1. Fe2In3 (space group P-3m1), -1% biaxial strain in the (0001) plane: HSE06 hybrid DFT calculated band gap 0.00 eV
2. epsilon-Bi₂O₃, -1% [100] uniaxial strain: r2SCAN meta-GGA calculated band gap 2.70 eV; vs observed: unstrained Bi2O3 (tetragonal): band gap = 2.78 eV
3. Ru₃Co₃Ni (space group I4mm), -3% (001) biaxial strain: r2SCAN meta-GGA calculated band gap 0.00 eV
4. AlTi₄W₅ (space group P4/mmm): HSE06 hybrid DFT calculated band gap 0.00 eV
5. CoPtGeSi (space group Pmc2₁): LAK calculated band gap 0.00 eV
6. ordered Ga₀.₄Sc₀.₆N (space group C2/m), +3% (010) biaxial strain: HSE06 hybrid DFT calculated band gap 2.26 eV
7. Hf₃Te₂Se (space group R32): HSE06 hybrid DFT calculated band gap 0.00 eV
8. Sm₂CrMoO₈ (space group I-4m2): DFT (PBEsol) calculated band gap 0.00 eV
9. PbBi₂S₄ (space group R-3m), (0001) in-plane biaxial strain of -3%, no out-of-plane cell relaxation: HSE06 hybrid DFT calculated band gap 1.22 eV
10. Y₃Ni₄Pb₄ (space group Immm): OFR2 calculated band gap 0.00 eV
11. Ba₃In₂O₆ (space group I4/mmm), -2.4% (001) biaxial strain: PBEsol+D3 calculated band gap 1.03 eV; vs observed: unstrained Ba3In2O6 (tetragonal, I4/mmm): band gap = 2.8 eV (powder)
12. C₅H₅FBrN (space group P2₁/m): HSE06+D3 calculated band gap 3.61 eV
13. ZrNiGe (space group P4/nmm), at 15 GPa: optPBE-vdW calculated band gap 0.00 eV
14. LaGeTaO6 (space group P42nm): DFT (PBEsol) calculated band gap 2.65 eV
15. Cd₆S₂SeTe₃ (space group Cm): evGW0@r2SCAN calculated band gap 1.29 eV
16. PtP (space group R-3m), -1.5% (0001) biaxial strain: DFT-LDA calculated band gap 0.00 eV